First-principles data

Au2LaZn2 [No. 139] by vdW-DF-cx (remark: without LO-TO splitting) => top optical phonon 178 cm-1
KTaO3 [Pm-3m], +1% uniaxial strain along [110] by r2SCAN meta-GGA (remark: without LO-TO splitting) => top optical phonon 534 cm-1; vs experiment: unstrained KTaO3 (cubic perovskite, Pm-3m): highest zone-centre phonon = 838 cm⁻¹ (295 K, infrared reflectance)
CuIO6Sr [No. 149], +1.5% uniaxial strain along [1-100] by HISS (remark: without LO-TO splitting) => top optical phonon 776 cm-1
Al2In3Sb5 [No. 119] by DFT (PBEsol) (remark: without LO-TO splitting) => top optical phonon 312 cm-1
CdIn2O6Zn2 [No. 160], +1.5% biaxial strain in the (11-20) plane by SevenNet-0 (machine-learned potential) (remark: without LO-TO splitting) => top optical phonon 624 cm-1
CaRe2O8 [P-3m1], on the lattice of CaMn2O8 by r2SCAN+D3(BJ) (remark: doubtful; without LO-TO splitting) => top optical phonon 1063 cm-1
HfNb5 [No. 65], at 7.5 GPa by HSE06 hybrid DFT (remark: without LO-TO splitting) => top optical phonon 229 cm-1
silicon disulfide (SiS2) [No. 9] by DFT (PBEsol) (remark: without LO-TO splitting) => top optical phonon 559 cm-1; vs experiment: SiS2 (bulk chain structure of edge-sharing tetrahedra, Ibam): highest zone-centre phonon = 630 cm⁻¹ (Raman)
Pd2PtAu [P4/mmm], on the lattice of Pd2CoAu by DFT (PBEsol) (remark: without LO-TO splitting) => top optical phonon 242 cm-1
MnCo [Pm-3m] by HSE06 hybrid DFT (remark: doubtful; without LO-TO splitting) => top optical phonon 246 cm-1
CuFSeSr [No. 129], +2% uniaxial strain along [110] by PET-OMAD-S (machine-learned potential) (remark: without LO-TO splitting) => top optical phonon 300 cm-1
CdMg2O3 [No. 164], -1.6% biaxial strain in the (10-10) plane by DFT (PBEsol) (remark: without LO-TO splitting) => top optical phonon 593 cm-1
monoclinic lithium carbonate by DFT (PBEsol) (remark: without LO-TO splitting) => top optical phonon 1475 cm-1; vs experiment: highest zone-centre phonon = 1468 cm⁻¹ (powder, ATR infrared spectroscopy)
CGe3Si2 [No. 156], +1% biaxial strain in the (10-10) plane, other dimensions held by GFN1-xTB (tight binding) (remark: without LO-TO splitting) => top optical phonon 692 cm-1
CaSe2Y [No. 123] by DFT (PBEsol) (remark: without LO-TO splitting) => top optical phonon 233 cm-1
AgGa2Hf [No. 123] by HSE06 hybrid DFT (remark: without LO-TO splitting) => top optical phonon 197 cm-1
Ba5Bi2OSe [No. 123] by r2SCAN meta-GGA (remark: without LO-TO splitting) => top optical phonon 214 cm-1
Cs2Li4PSb [No. 25] by HSE06 hybrid DFT (remark: without LO-TO splitting) => top optical phonon 456 cm-1
CdMgPbSnTe4 [No. 10] by DFT (PBEsol) (remark: without LO-TO splitting) => top optical phonon 179 cm-1
AlCl7Se [No. 1], at 4 GPa by MACE-MPA-0+D3(BJ) (machine-learned potential) (remark: without LO-TO splitting) => top optical phonon 530 cm-1
AuLaMn2 [No. 160] by r2SCAN meta-GGA (remark: not the ground state; without LO-TO splitting) => top optical phonon 216 cm-1
WAlO4 [Cmmm], +2.4% biaxial strain in the (010) plane by DFT (PBEsol) (remark: without LO-TO splitting) => top optical phonon 818 cm-1
MoCo2 [Cmcm], at 15 GPa by MACE-MPA-0 (machine-learned potential) (remark: without LO-TO splitting) => top optical phonon 262 cm-1
Mn5As [Cmmm], on the lattice of Co5As by DFT (PBEsol) (remark: doubtful; without LO-TO splitting) => top optical phonon 323 cm-1
Ga2TaTi4V [No. 139], +1% biaxial strain in the (001) plane by SevenNet-l3i5 (machine-learned potential) (remark: doubtful: it relaxed to a cell whose proportions differ from the given one's by over 8%; without LO-TO splitting) => top optical phonon 276 cm-1
Ga4SrY [No. 119] by SevenNet-0 (machine-learned potential) (remark: without LO-TO splitting) => top optical phonon 211 cm-1
CdO [Fm-3m], -0.75% biaxial strain in the (110) plane by r2SCAN meta-GGA (remark: without LO-TO splitting) => top optical phonon 284 cm-1; vs experiment: unstrained CdO (rocksalt, Fm-3m): highest zone-centre phonon = 262 cm⁻¹ (infrared measurements)
AlInLa6Zn4 [No. 139] by SevenNet-l3i5 (machine-learned potential) (remark: without LO-TO splitting) => top optical phonon 180 cm-1
Cd4SSe2Te [No. 160], +2% biaxial strain in the (10-10) plane, other dimensions held by Stillinger-Weber (force field) (remark: without LO-TO splitting) => top optical phonon 340 cm-1
Hf2ZrN2 [R-3m] by DFT (PBEsol) (remark: without LO-TO splitting) => top optical phonon 502 cm-1
YGe2NbO8 [I-4] by DFT (PBEsol) (remark: without LO-TO splitting) => top optical phonon 763 cm-1
MnIr2Al3 [P4/mmm] by r2SCAN meta-GGA (remark: doubtful; without LO-TO splitting) => top optical phonon 425 cm-1